Formula & Space group & System & Theory & Cell volume per atom [A^3/atom] & expt. \\
\hline
CsKH$_2$ & P6$_3$/mmc, #194 & - & r2SCAN+rVV10 & 26.0 & - \\
TiSBr & P3m1, #156 & - & r2SCAN+rVV10 & 22.0 & - \\
Zr$_2$NiPd & Amm2, #38 & - & r2SCAN & 17.9 & - \\
AlCl2F & Immm & - & optB86b-vdW & 18.2 & - \\
Mg4CoNi3Si4 & Pm & - & r2SCAN & 13.3 & - \\
Sc$_2$HfCu$_2$P$_4$ & P$\bar{3}$m1, #164 & spin-paired calculation & r2SCAN & 17.1 & - \\
Zn$_2$PdO$_4$ & Imma, #74 & - & r2SCAN & 11.0 & - \\
ZrI3 & P63/mcm & - & r2SCAN+D4 & 39.2 & volume = 37.78 Å³/atom (diffraction) \\